First-principles data

GaAl3PAs3 in Cm, (010) surface, 6.0 Å film by WC => E_vac − E_VBM 5.37 eV
ordered Hf0.5Zr0.5O2 in P21, monoclinic, (001) surface plane, 15.6 Å slab by DFT-PBEsol => E_vac − E_VBM 4.53 eV
ordered In0.5Ga0.5As in P3m1, trigonal, (11-20) surface plane, 4.2 Å slab by r2SCAN+D3(BJ) => E_vac − E_VBM 5.68 eV
HfO2 in P42/nmc, (100) surface, 8.9 Å film by PBE0@PBE => E_vac − E_VBM 6.68 eV
Mg2PCl in P3m1, (11-20) surface, 4.0 Å film by HSE06@PBE => E_vac − E_VBM 5.62 eV
low cristobalite (SiO2), (100) surface plane, 10.2 Å slab by PBE0@PBE => E_vac − E_VBM 8.87 eV; vs experimental value: SiO2 (amorphous): ionisation energy 9.4 eV
BiI3 in P-31m, trigonal, two-dimensional structure, 1 ML by DFT-HSE06 => E_vac − E_VBM 7.09 eV; vs experimental value: BiI3 (R-3): ionisation energy 6 eV (film, ultraviolet photoelectron spectroscopy)
BiSbSeTe2 in P2/m, monoclinic, two-dimensional structure, 2 ML by PBEsol+D3(BJ) => E_vac − E_VBM 5.01 eV
Zn3STe2 in Cm, monoclinic, (010) surface plane, 6.3 Å slab by DFT-PBE => E_vac − E_VBM 5.26 eV
BiSbS3 in C2/m, monoclinic, two-dimensional structure, 1 ML by HSEsol => E_vac − E_VBM 6.63 eV
Sb2Se2Te in R3m, rhombohedral, two-dimensional structure, 1 ML by vdW-DF-cx (remark: doubtful) => E_vac − E_VBM 5.57 eV
BiSbSe3 in R3m, rhombohedral, two-dimensional structure, 1 ML by DFT-HSE06 (remark: doubtful) => E_vac − E_VBM 6.08 eV
3R-MoS2 in R3m, sheet, 1 layer by HSE06@PBE (remark: doubtful: the step to a band edge, which was taken from another method's bands, may not hold here) => E_vac − E_VBM 6.11 eV; vs experimental value: MoS2 (2H monolayer, P63/mmc): ionisation energy 6.02 eV (monolayer, UPS)
KH in Fm-3m, cubic, (001) surface plane, 11.2 Å slab by revPBE => E_vac − E_VBM 3.73 eV
GeSi5 in P3m1, trigonal, (11-20) surface plane, hydrogen-terminated film, 5.8 Å thick by DFT-PBEsol => E_vac − E_VBM 4.78 eV
ordered In0.25Al0.25Ga0.5P in Cm, monoclinic, (010) surface plane, 7.9 Å slab by HSE06@PBE => E_vac − E_VBM 5.96 eV
ZnWO4 in P2/c, (001) surface, 4.9 Å film by DFT (LDA) => E_vac − E_VBM 7.96 eV
BiS2 in C2/m, monoclinic, (001) surface plane, 4.4 Å slab by DFT-PBE => E_vac − E_VBM 5.57 eV
wurtzite GaAs, (11-20) surface plane, 8.0 Å slab by DFT-PBEsol => E_vac − E_VBM 5.20 eV; vs experimental value: GaAs (phase not stated): ionisation energy 5.47 eV (photothreshold)
ordered Cd0.5Hg0.5Te in P3m1, trigonal, (11-20) surface plane, 9.2 Å slab by PBE+D3 => E_vac − E_VBM 5.17 eV
rhombohedral perovskite CsGeBr3, (11-20) surface plane, 12.0 Å slab by PBE+D3 => E_vac − E_VBM 5.71 eV
TiO2 in Pnma, orthorhombic, (001) surface plane, 9.0 Å slab by DFT-PBEsol => E_vac − E_VBM 6.65 eV; vs experimental value: TiO2 (P42/mnm): ionisation energy 7.36 eV (single crystal, (001) face, photoelectron spectroscopy)
SnSSe in P3m1, trigonal, two-dimensional structure, 1 ML by DFT (LDA) (remark: doubtful) => E_vac − E_VBM 6.15 eV
KO3Cl, film, in (010) orientation,, roughly 8 angstroms thick by DFT (LDA) => E_vac − E_VBM 6.91 eV
hexagonal-diamond Ge in P63/mmc, (11-20) surface, 4.0 Å film, hydrogen-capped by rSCAN => E_vac − E_VBM 5.65 eV
Mg2AsCl in R3m, rhombohedral, (11-20) surface plane, 10.9 Å slab by RPBE => E_vac − E_VBM 4.46 eV
PbSnO2 in P4/nmm, tetragonal, two-dimensional structure, 2 ML by revPBE+D3(BJ) => E_vac − E_VBM 5.03 eV
ordered Sn0.5Ge0.5O2 in P-421m, tetragonal, (100) surface plane, 4.6 Å slab by DFT-PBEsol => E_vac − E_VBM 8.42 eV
CdHgZnS3 in P3m1, trigonal, (11-20) surface plane, 8.0 Å slab by HSE06@PBE => E_vac − E_VBM 6.58 eV
9R-ZnS, (11-20) surface plane, 7.5 Å slab by DFT (LDA) => E_vac − E_VBM 6.30 eV; vs experimental value: ZnS (phase not stated): ionisation energy 7.5 eV (photothreshold)
CdI2-type HfS2, two-dimensional structure, 5 ML by PBE+D3(BJ) => E_vac − E_VBM 6.24 eV
ZnI2, Br_I center in a sheet, substitution level 1/24 by DFT-r2SCAN => E_vac − E_VBM 6.34 eV